* barium monoferrite (BaFe2S4) (space group I4/m), +1.6% biaxial strain in the (001) plane: r2SCAN (remark: doubtful) electron effective mass 2.98 m_e
* PdRuSi2 (space group Pmn21): PBE density 7.719 g/cm³, mean distance to the nearest neighbour 2.424 Å, lattice constant a 3.122 Å, lattice constant b 5.620 Å, lattice constant c 6.466 Å, mean distance from the Ru site to its 10 nearest neighbours 2.670 Å
* Cd4TeSSe2 (space group P3m1), +3% biaxial strain in the (0001) plane, other dimensions held: PBEsol mean distance to the nearest neighbour 2.656 Å, shortest distance from Cd to its first shell of neighbours 2.554 Å, longest distance from Cd to its first shell of neighbours 2.853 Å
* Fe4O9Ta2 (space group P1): PBE+U lattice constant a 5.299 Å, lattice constant b 5.308 Å, lattice constant c 14.42 Å
* ε-gallium selenide: LDA theoretical band gap 0.74 eV [experimental value: band gap 2.0 eV (300 K)]
* ordered Cd0.5Zn0.5S (space group P3m1), ε_[11-20] = +1%, uniaxial: PW91 theoretical band gap 1.41 eV
* lead-tin yellow type I (Pb2SnO4) (space group P42/mbc), under 4 GPa pressure: HSE06@PBE theoretical band gap 3.08 eV
* MgGeO3 (space group C2/m), -2% biaxial strain in the (001) plane: rigid-ion Morse (force field) energy relative to the unstrained cell 7.374 meV/atom, mean in-plane stress, positive in tension -5.363 GPa
* AgCu4NiSn2 (space group Amm2), biaxial ε∥ = -0.5%, (100) plane: PBEsol longest distance from Ni to its first shell of neighbours 2.842 Å, strain normal to the (100) plane 0.514 %
* PtAu (space group P4/mmm): PBE bulk modulus 189 GPa
* InAlO3 (space group R3c), +4.5% biaxial strain in the (11-20) plane, other dimensions held: PBE+D3 energy relative to the unstrained cell 44.81 meV/atom, mean in-plane stress, positive in tension 14.14 GPa
* SrCaTi2O6 (space group I-42m): r²SCAN+D3(BJ) theoretical band gap 2.63 eV
* cubic lanthana (space group Ia-3): MACE-MPA-0 (machine-learned potential) formation energy -3.63 eV/atom [experimental value: La2O3 (A-type, P-3m1): formation enthalpy -1793.7 kJ/mol (298 K)]
* AlGaO3 (space group C2/m), at the lattice parameters of InAlO3: PBE mean distance to the nearest neighbour 1.927 Å, mean distance from the Ga site to its 6 nearest neighbours 2.230 Å
* Cd5HgS5Se (space group P31m): PBEsol bulk modulus 59 GPa
* hafnia (space group P42/nmc), biaxial ε∥ = +3%, (001) plane: PBE volume 11.9 Å³/atom [experimental value: unstrained HfO2 (P21/c): volume 11.53 Å³/atom (diffraction)]